ZrTiO4 [I-4m2], +1.5% biaxial strain in the (001) plane
functional: HSE06
calculated band gap: 3.49 eV
experimental value: unstrained ZrTiO4 (alloy, Pbcn): band gap = 3.65 eV (diffuse reflectance at room temperature)

CuF4In [Cmmm], sheared by +1.8% between the [010] and [100] axes
functional: PBE+U
remark: doubtful
average DOS within approximately ±0.2 eV of the Fermi level: 0.203 states/eV per atom
spin polarisation of the electronic states near the Fermi level: -76.64 %

CuRh [Pm-3m], P = 12 GPa
functional: PET-OMAD-S (machine-learned potential)
cell volume per atom: 11.9 Å^3/atom

ordered SnS1.25Te0.75 [Cm]
functional: AM05
remark: doubtful: it includes the strain energy of another functional's geometry
heat of formation: -0.21 eV/atom

quartz (O2Si) [P3_221], under biaxial strain of +1% in the (0001) plane
functional: PBE
ΔE vs. the undeformed cell: 0.678 meV/atom
mean in-plane normal stress in the tension-positive convention: 0.804 GPa

rhombohedral graphite (C), under biaxial strain of +0.75% in the (0001) plane
functional: GFN1-xTB (tight binding)
lowest q = 0 optical phonon frequency ν_opt (minus sign if imaginary): 772.2 1/cm

HfSSe [P3m1], under biaxial strain of +3% in the (0001) plane
functional: rev-vdW-DF2
ΔE vs. the undeformed cell: 18.91 meV/atom
mean in-plane normal stress in the tension-positive convention: 4.084 GPa

Fe6GaSn [P4/mmm]
functional: SevenNet-0 (machine-learned potential)
remark: without LO-TO splitting
maximum zone-center phonon frequency (no LO-TO splitting): 239 1/cm

NbS4Sb [P-6m2]
functional: r2SCAN+rVV10
average DOS within approximately ±0.2 eV of the Fermi level: 0.637 states/eV per atom

NiPdSi2 [P2_1/m]
functional: r²SCAN
average DOS within approximately ±0.2 eV of the Fermi level: 0.289 states/eV per atom

Mg2Zn3O5 [Imm2]
functional: SevenNet-0 (machine-learned potential)
cell volume per atom: 12.4 Å^3/atom

BiAlO3 [R32], on the lattice of InAlO3
functional: rSCAN
calculated band gap: 1.34 eV